Simulation summary

1. TiTa3Si2 (space group Fmm2, orthorhombic), (001) in-plane biaxial strain of +1.5%: HSEsol volume per atom 15.9 A^3/atom
2. BaIrGeO6 (space group P312, trigonal): PBEsol (remark: not the ground state; doubtful) volume per atom 14.4 A^3/atom
3. Mg4BiSbAs2O12 (space group Amm2, orthorhombic): r2SCAN+D4 volume per atom 12.8 A^3/atom
4. orthorhombic tridymite (silica) (space group C2221, orthorhombic), (001) in-plane biaxial strain of -0.5%: r2SCAN+rVV10 volume per atom 14.1 A^3/atom [measured: unstrained SiO2 (C2221): volume = 15.08 Å³/atom (diffraction)]
5. Li2HgSe2 (space group I4/mmm, tetragonal): PET-OMat-S (machine-learned potential) volume per atom 24.2 A^3/atom
6. MgBeAsH (space group P3m1): HSE12 volume per atom 12.9 A^3/atom
7. AsSI (arsenic sulfoiodide) (space group P21/m, monoclinic): r2SCAN+D4 volume per atom 29.7 A^3/atom
8. Sn2Si3 (space group Cm): HSE06 volume per atom 25.2 A^3/atom
9. BaYB2O6 (space group R-3, rhombohedral): r²SCAN volume per atom 14.3 A^3/atom
10. Pb2HfGeN4 (space group Cm): HSE06 volume per atom 16.3 A^3/atom
11. Y3RhAl3Sn2 (space group P-62m, hexagonal): MACE-MPA-0 (machine-learned potential) volume per atom 22.0 A^3/atom
12. LaO (lanthanum monoxide) (space group Fddd, orthorhombic): optPBE-vdW volume per atom 25.3 A^3/atom
13. ZrGaAl2 (space group I4/mmm, tetragonal), external pressure of 15 GPa: PBEsol volume per atom 15.5 A^3/atom
14. GaAl4As5 (space group I-4): r²SCAN volume per atom 22.9 A^3/atom
15. K4H2O2BrCl (space group Pm): PBEsol+D3(BJ) volume per atom 20.2 A^3/atom
16. Co2B (space group I4/mcm): r²SCAN volume per atom 8.6 A^3/atom [measured: volume = 8.85 Å³/atom (diffraction)]